Simulation summary

| Crystal | Symmetry | System | Theory | Remark | Result | expt. |
|---|---|---|---|---|---|---|
| Pb2ZrSnSe6 | Cm | sheared by +2.25% between the [100] and [010] axes | DFT (PBEsol) | - | average electron effective mass 0.52 m₀ | - |
| ZnIn2Se4 | Aem2 | - | DFT (PBEsol) | - | ΔHf -0.55 eV per atom | - |
| SnGe | F-43m | - | DFT (PBEsol) | - | electronic DOS g(EF) 0.041 states/eV per atom | - |
| Ca2Cd6SiGe | P4mm | -2.4% uniaxial strain along [001], other dimensions held | DFT (PBEsol) | doubtful | average DOS within approximately ±0.2 eV of the Fermi level 0.329 states/eV per atom; strain energy 4.240 meV atom⁻¹ | - |
| alpha-PbO2-type TiO2 | - | -1.5% (001) biaxial strain | DFT (PBEsol) | - | theoretical bandgap 2.58 eV | TiO2 (Pbcn): band gap = 3.18 eV (powder, nanostructure, valence-loss EELS and UV-VIS diffuse reflectance) |
| SnSb2Te4 | I-4m2 | - | DFT (PBEsol) | - | ΔHf -0.07 eV per atom | SnSb2Te4 (R-3m): formation enthalpy = -143.6 kJ/mol (298 K, EMF measurements) |
| ZnTe | P6_422 | - | HSE06@PBE | - | theoretical minimum direct energy gap 0.984 eV | ZnTe (F-43m): band gap = 2.26 eV (bulk) |
| FeCo2Au4 | R-3m | - | DFT (PBEsol) | - | average DOS within approximately ±0.2 eV of the Fermi level 1.070 states/eV per atom; spin polarization P close to the Fermi level -72.84 %; highest spin magnetic moment among all atomic sites 2.811 μB | - |
| C14 HfAl2 | - | +2% (0001) biaxial strain | r2SCAN meta-GGA | doubtful | strain energy 11.79 meV atom⁻¹ | - |
| GeSiO4 | C2 | at 4 GPa | DFT (PBEsol) | - | lattice parameter a 4.638 Å; length of lattice vector b 8.748 Å; lattice constant c 8.049 Å; ρ 3.351 g/cm3; mean NN distance 1.657 Å; average of the 4 shortest interatomic distances from the Ge site 1.753 Å | - |
| Ti3GeO8 | Cmmm | - | GFN1-xTB (tight binding) | doubtful | average electron effective mass 1.63 m₀ | - |
| 8H-ZnS | - | -0.75% uniaxial deformation along [0001] | HSE06@PBE | - | theoretical minimum direct energy gap 3.182 eV | unstrained ZnS (8H, P63mc): band gap = 3.83 eV |
| Sc2GeHfO7 | Cm | +1% biaxial strain in the (001) plane | r2SCAN meta-GGA | - | volume 13.7 Å3/atom | - |
| WNiSi | Amm2 | at 6 GPa | PET-OMAD-S (machine-learned potential) | - | volume 11.9 Å3/atom | - |
| FeMo | Pm-3m | - | vdW-DF-cx | - | electronic DOS g(EF) 1.104 states/eV per atom; average electron speed at the Fermi level 3.624 10⁵ m/s; spin polarization P close to the Fermi level 48.10 %; modulus of rigidity (Hill average) 57.79 GPa; Hill Young's modulus EH 160.7 GPa; elastic modulus C11 275.1 GPa | - |
| Eu3PtPd6B2 | R-3m | - | PBE+U | - | volume 17.6 Å3/atom | - |
| orthorhombic BaI2 | Pnma | - | DFT (PBE) | - | lattice parameter a 8.969 Å; length of lattice vector b 5.428 Å; lattice constant c 10.84 Å; ρ 4.924 g/cm3; mean NN distance 3.543 Å | a = 8.922, b = 5.304, c = 10.695 Å (quoted from Brackett et al., on the paper's own axes), density = 5.15 g/cm³ (C23) |
| LiCl | F-43m | - | PBE+D3 | - | average high-frequency dielectric constant 2.448; isotropically averaged refractive index n(λ → ∞) 1.565; Δn (ne − no) 0.000 | LiCl (Fm-3m): electronic permittivity = 2.75 (optical); LiCl (NaCl type, Fm-3m): refractive index = 1.662 (at 589 nm, 291 K) |
| gray As | - | -2.4% uniaxial deformation along [1-100] | PBE+D4 | - | volume 20.7 Å3/atom | unstrained As (R-3m): volume = 21.52 Å³/atom (299 K, diffraction) |
| InAuO | P4/mmm | - | MACE-MPA-0 (machine-learned potential) | - | volume 17.9 Å3/atom | - |
| In4AlP2Sb3 | R3m | +1.5% (0001) biaxial strain | DFT-LDA | - | strain energy 4.348 meV atom⁻¹; average in-plane stress (tensile positive) 1.568 GPa | - |
| In6TeSSe4 | - | sheet, +3.2% uniaxial strain in its plane, at right angles to a shortest lattice vector, other dimensions held | DFT (PBE) | - | strain energy 4.679 meV atom⁻¹; in-plane uniaxial stress (+ tensile, − compressive) 1.478 N/m | - |
| Fe6PdPt | P4/mmm | - | DFT (PBEsol) | - | ρ 10.67 g/cm3; mean NN distance 2.595 Å; lattice parameter a 3.673 Å; lattice constant c 7.342 Å; average of the 8 shortest interatomic distances from the Pd site 2.594 Å | - |
| parkerite-type Pd3Bi2Se2 | - | +2% (010) biaxial strain | DFT (PBE) | - | average DOS within approximately ±0.4 eV of the Fermi level 0.338 states/eV per atom; strain energy 4.065 meV atom⁻¹; average in-plane stress (tensile positive) 1.414 GPa | - |
| Ti3Nb3Al2C4 | P-3m1 | +3% biaxial strain in the (10-10) plane, other dimensions held | DFT (PBE) | - | average DOS within approximately ±0.4 eV of the Fermi level 0.346 states/eV per atom; strain energy 28.08 meV atom⁻¹; average in-plane stress (tensile positive) 11.17 GPa | - |
| A-type Pr2O3 | P-3m1 | +1% biaxial strain in the (10-10) plane | DFT (PBE) | - | magnetization M 0.80 μ_B/atom | - |
| InBAsSb | R3m | - | r2SCAN+rVV10 | - | lattice parameter a 3.303 Å; lattice constant c 27.28 Å; ρ 6.229 g/cm3; mean NN distance 2.284 Å | - |
| ScBi2AlO6 | R3 | +3% biaxial strain in the (0001) plane, other dimensions held | AM05 | - | average electron effective mass 0.52 m₀ | - |
| VS2 | Pa-3 | - | r2SCAN meta-GGA | - | magnetization M 0.56 μ_B/atom | - |
| VNbO4 | I-4m2 | AFM stacking of FM (110) layers | PBE+rVV10L | - | magnetization M 0.00 μ_B/atom | - |
| CoGe | F-43m | - | PW91 | doubtful: it includes the strain energy of another functional's geometry | ΔHf 0.48 eV per atom | - |
| BN | P-6m2 | at 2 GPa | rVV10 | - | theoretical minimum direct energy gap 4.369 eV | BN (hexagonal layered, P63/mmc): smallest direct gap = 6.36 eV (film, 300 K, photocurrent excitation spectroscopy) |